{"formula": "C15 Be2Ta", "xc": "r2SCAN", "bulk elastic modulus [GPa]": 174}
{"formula": "SnInCdNi9N3", "sg": "R3m", "xc": "r2SCAN", "V/N [Å3/atom]": 11.6}
{"formula": "AlGaLa2O6", "sg": "C2/m", "xc": "r2SCAN+U", "V/N [Å3/atom]": 11.3}
{"formula": "α-magnesium antimonide", "experiment": "band gap 0.82 eV (α, 298 K)", "xc": "r2SCANh", "computed VBM–CBM gap [eV]": 0.95}
{"formula": "rock-salt SrS", "sg": "Fm-3m", "experiment": "density 3.643 g/cm³, cohesive energy 4.72 eV per atom (heats of formation)", "xc": "r2SCAN+rVV10", "ρ_calc [g cm⁻³]": 3.65, "energy relative to the most stable decomposition products [meV per atom]": -387, "atomization energy per atom [eV/atom]": 5.00}
{"formula": "HfCd6O8", "sg": "Fm-3m", "xc": "r2SCAN", "net magnetic moment μ [μB/atom]": 0.00}
{"formula": "Sn5Ru8Ta3", "sg": "Cmmm", "case": "neutral Ru monovacancy (V_Ru)", "xc": "r2SCAN", "vacancy-induced Δμ_tot [μ_B]": 0.00}
{"formula": "Tm63Ba", "sg": "Fm-3m", "xc": "PBEsol", "ρ_calc [g cm⁻³]": 9.80, "energy relative to the most stable decomposition products [meV per atom]": 38, "D(EF) [per eV per atom]": 1.25}
{"formula": "Os5Ti4Ge", "sg": "P21/m", "case": "(101) surface plane", "xc": "r2SCAN", "γ_surf [J/m²]": 3.26}
{"formula": "PbAl3CdAs5", "sg": "P1", "case": "(111) surface plane", "xc": "r2SCAN", "γ_surf [J/m²]": 0.68}
{"formula": "zavaritskite (bismuth oxyfluoride)", "experiment": "band gap 3.64 eV (optical gap)", "xc": "HSE06", "computed lowest direct bandgap [eV]": 4.53}
{"formula": "BaSi2O5 (barium disilicate)", "sg": "Cmce", "xc": "HSE06", "computed VBM–CBM gap [eV]": 5.90}